DFT results

SrMn2Bi2 in P-3m1
functional: HISS
remark: not the ground state; doubtful
calculated band gap: 0.3 eV

YZr2Rh in P4mm
functional: MS-PBEl
calculated band gap: 0.0 eV

BeSnSb2 in I-42d
functional: sX-LDA
calculated band gap: 0.4 eV

monoclinic ordered Sn$_{0.25}$Si$_{0.375}$Ge$_{0.375}$ in Pm, [001] axis strained by +2%, remaining dimensions unchanged
functional: HSE06
calculated band gap: 0.4 eV

tetragonal BaIn$_{2}$Ga$_{2}$ in I4/mmm, pressure: 2 GPa
functional: AM05
calculated band gap: 0.0 eV

monoclinic Mg$_{3}$PBr$_{3}$ in Pm, constrained to the Mg$_{3}$PCl$_{3}$ lattice
functional: HSE06
calculated band gap: 2.9 eV

tetragonal SrHfN$_{2}$ in P4/nmm
functional: HSE06
calculated band gap: 2.2 eV

trigonal SrAl$_{2}$Si$_{2}$O$_{8}$ in P$\bar{3}$
functional: DD-r2SCANH
calculated band gap: 9.1 eV

Rh3In in Pm-3m, on the lattice of Pt3In
functional: HSE06
calculated band gap: 0.0 eV

hexagonal ScTe in P$\bar{6}$m2
functional: WC
calculated band gap: 0.0 eV

orthorhombic CaMgSn$_{2}$O$_{6}$ in Imm2
functional: HSE06
calculated band gap: 3.5 eV

CaIrRuSn2 in I-4m2
functional: r²SCAN
calculated band gap: 0.0 eV

tetragonal Ca$_{2}$TiPtO$_{6}$ in I4/m
functional: evGW0@r2SCAN
calculated band gap: 3.0 eV

hexagonal TiN in P6$_{3}$/mmc, starting from the NiAs-type structure
functional: HSEsol
calculated band gap: 0.0 eV
observed: TiN (rock-salt (B1), Fm-3m): band gap = 0 eV (a metal, no gap)

rhombohedral Al$_{2}$CO in R$\bar{3}$m
functional: HSE06
calculated band gap: 1.8 eV

tetragonal Zr$_{2}$Zn in I4/mmm
functional: r²SCAN
calculated band gap: 0.0 eV

tetragonal Nb$_{4}$CuGa in I422
functional: r2SCAN-L
calculated band gap: 0.0 eV

kotulskite (PdTe) in P6$_{3}$/mmc, -2.4% (10$\bar{1}$0) biaxial strain
functional: HSE06
calculated band gap: 0.0 eV
observed: unstrained PdTe (P63/mmc): band gap = 0 eV (a metal, no gap)

BaCa3Se4 in P63/mmc
functional: PBE0
calculated band gap: 3.4 eV

cubic Li$_{3}$Bi
functional: HSE06
calculated band gap: 0.8 eV
observed: band gap = 0.7 eV (thermal gap)

rhombohedral Ag$_{2}$SnBr$_{6}$ in R$\bar{3}$, pressure: 4 GPa
functional: r2SCAN+rVV10
calculated band gap: 1.5 eV

tetragonal InNbO$_{3}$ in P4mm
functional: HSE06
remark: doubtful: two programs disagree under PBEsol
calculated band gap: 1.9 eV

trigonal Rb$_{2}$LiAlF$_{6}$ in P$\bar{3}$m1, -2% (11$\bar{2}$0) biaxial strain
functional: r²SCAN
calculated band gap: 8.3 eV

tetragonal MgZr$_{2}$Al in P4/mmm
functional: BEEF-vdW
calculated band gap: 0.0 eV